Computed values

crystal & space group & functional & result & experiment \\
\hline
tetragonal Cs$_2$Mn$_2$AsN & P4mm & r2SCAN & ΔH$_f$ -0.40 eV/atom & - \\
orthorhombic Zr$_2$TiW$_3$ & Cmcm & PBE & calculated band-gap energy 0.00 eV & - \\
InAlSiSe4 & I-4 & r2SCAN & net spin moment 0.00 μB/atom & - \\
clinopyroxene ZnSiO$_3$ & - & r2SCAN & cell volume per atom 11.1 Å³ per atom & volume 11.05 Å³/atom (diffraction) \\
1T-PdS$_2$ & - & r2SCAN+rVV10 & E$_{exfol}$ 23.0 meV/Å^2 & - \\
TiSiO4 & P63mc & r2SCAN & net spin moment 0.00 μB/atom & - \\
orthorhombic NaCrP$_2$S$_6$ & Fdd2 & r2SCAN & cell volume per atom 23.6 Å³ per atom & - \\
orthorhombic RbPbBr$_3$ & Pnma & r2SCAN+rVV10 & ρ$_{calc}$ 4.81 g/cc; energy above the lowest-energy combination of other phases 17 meV atom⁻¹; atomization energy per atom 3.12 eV/atom & - \\
RbMgP & P63/mmc & PBE & cell volume per atom 30.5 Å³ per atom & - \\
tetragonal TlNbO$_3$ & I4$_1$md & r2SCAN & net spin moment 0.00 μB/atom & - \\
hexagonal CsCuCl$_3$ & P6$_1$22 & r2SCAN+rVV10 & calculated band-gap energy 0.91 eV & CsCuCl3 (hexagonal, P6122): optical gap 2.2 eV (film, 298 K, direct, UV-Vis Tauc plot) \\
orthorhombic YH$_2$BO$_4$ & Fdd2 & HSE06 & calculated band-gap energy 6.81 eV & - \\